- Al4SiC4 in I-42m: r2SCAN meta-GGA calculated minimum direct band gap 1.89 eV; vs experiment: Al4SiC4 (hexagonal wurtzite-type Al4SiC4, P63mc): smallest direct gap = 3.2 eV (phase modulated spectroscopic ellipsometry)
- Ag1 Cl3 Mg1 in R-3, No. 148: HSE06 hybrid DFT calculated minimum direct band gap 4.73 eV
- Mg4Zn4P12ON24 in Cm: HSE06 hybrid DFT calculated minimum direct band gap 3.83 eV
- Li2CN2 (lithium carbodiimide) in I4/mmm, No. 139: HSE06 hybrid DFT calculated minimum direct band gap 4.89 eV
- BeSiN2 in Pca21: r2SCAN meta-GGA calculated minimum direct band gap 6.37 eV
- Rb1 S2 Sm1 in R-3m, No. 166: HSE06 hybrid DFT (remark: 4f levels left out) calculated minimum direct band gap 3.76 eV, calculated energy gap including spin-orbit interaction 3.12 eV
- Lu2 O12 Si3 Sr3 in Ia-3d, No. 230: HSE06 hybrid DFT calculated minimum direct band gap 5.22 eV
- Ca3Cd2As2Se2 in R-3m: HSE06 hybrid DFT calculated minimum direct band gap 1.53 eV
- Al1 Nb1 Pt1 in F-43m, No. 216: HSE06 hybrid DFT calculated minimum direct band gap 0.68 eV, calculated energy gap including spin-orbit interaction 0.49 eV
- Br1 Cl2 Ga1 in Fddd, No. 70: HSE06 hybrid DFT calculated minimum direct band gap 4.26 eV, calculated energy gap including spin-orbit interaction 4.08 eV
- Al3 Hg1 Li1 O12 Si3 in P-1, No. 2: HSE06 hybrid DFT calculated minimum direct band gap 4.31 eV
- B1 Bi3 Ge5 O18 Te1 in P1, No. 1: r²SCANh calculated minimum direct band gap 4.28 eV, crystallographic density Dx 5.98 g cm⁻³, decomposition energy (negative if stable) 62 meV per atom
- Na2SbAsO6 in R3: HSE06 hybrid DFT calculated minimum direct band gap 5.04 eV
- Ga1 Nd1 O4 Sr1 in Pnma, No. 62: HSE06 hybrid DFT (remark: 4f levels left out) calculated minimum direct band gap 4.88 eV, calculated energy gap including spin-orbit interaction 4.87 eV
- Ba1 Bi2 Mg2 in R-3m, No. 166: HSE06+D3 calculated minimum direct band gap 0.67 eV, calculated energy gap including spin-orbit interaction 0.00 eV, crystallographic density Dx 6.11 g cm⁻³, decomposition energy (negative if stable) 116 meV per atom; vs experiment: Ba1 Bi2 Mg2 (Al2CaSi2 type, P-3m1): density = 5.95 g/cm³ (X-ray density)
- LiSr6La2V3O16 in C2/m: r²SCAN+U calculated minimum direct band gap 0.77 eV
- Ga1 O12 Rh1 W2 Y2 in P21, No. 4: HSE06 hybrid DFT calculated minimum direct band gap 2.82 eV
- orthorhombic germanium monosulfide: r²SCAN+rVV10 calculated minimum direct band gap 1.29 eV; vs experiment: smallest direct gap = 1.7 eV (single crystal, 20 K, photoreflectance)
- CsLa2RuTe2 in P-3m1: r2SCAN meta-GGA calculated minimum direct band gap 0.59 eV, calculated energy gap including spin-orbit interaction 0.26 eV
- Mg2ZnTe3 in Cmc21: HSE06 hybrid DFT calculated minimum direct band gap 2.95 eV, calculated energy gap including spin-orbit interaction 2.66 eV, crystallographic density Dx 4.28 g cm⁻³, decomposition energy (negative if stable) 10 meV per atom
- Ba8 O15 in I4mm, No. 107: HSEsol calculated minimum direct band gap 3.61 eV, crystallographic density Dx 5.87 g cm⁻³, decomposition energy (negative if stable) 3 meV per atom
- ordered In0.5Al0.5Te in I4/mcm, No. 140: HSE06 hybrid DFT calculated minimum direct band gap 0.35 eV, calculated energy gap including spin-orbit interaction 0.25 eV, crystallographic density Dx 5.33 g cm⁻³, decomposition energy (negative if stable) 4 meV per atom
- K2PtP2 in Cmcm: HSE06 hybrid DFT calculated minimum direct band gap 1.26 eV, calculated energy gap including spin-orbit interaction 1.13 eV
- Ge1 Na2 S4 Sr1 in I-42m, No. 121: HSE06 hybrid DFT calculated minimum direct band gap 3.68 eV; vs experiment: Ge1 Na2 S4 Sr1 (R3c): band gap = 3.8 eV (powder, optical absorption edge)
- As2 Ba1 Sn1 in I4/mcm, No. 140: r²SCANh calculated minimum direct band gap 1.42 eV, crystallographic density Dx 5.90 g cm⁻³, decomposition energy (negative if stable) 15 meV per atom
- Ba2 Cs1 Hf2 O12 Rb1 Ta2 in Cmcm, No. 63: HSE06 hybrid DFT calculated minimum direct band gap 3.43 eV
- RbPb2I2Br3 in I-42m: HSE06 hybrid DFT calculated minimum direct band gap 3.43 eV, calculated energy gap including spin-orbit interaction 2.64 eV
- Al1 Br4 Cl3 F1 Pa1 in P1, No. 1: HSE06 hybrid DFT calculated minimum direct band gap 3.27 eV
- Ag1 Li1 Se1 in F-43m, No. 216: HSE06 hybrid DFT calculated minimum direct band gap 1.20 eV, calculated energy gap including spin-orbit interaction 1.11 eV
- Ac2HfSe5 in Pnma: HSE06 hybrid DFT calculated minimum direct band gap 1.73 eV, calculated energy gap including spin-orbit interaction 1.60 eV
- LuPO4 (lutetium orthophosphate) in I41/a, No. 88: HSE06 hybrid DFT calculated minimum direct band gap 7.91 eV, calculated energy gap including spin-orbit interaction 7.86 eV; vs experiment: LuPO4 (I41/amd): optical gap = 8.6 eV (host exciton creation energy), band gap = 8.3 eV
- Be1 Ga1 O4 V1 in Pnma, No. 62: HSE06 hybrid DFT calculated minimum direct band gap 2.75 eV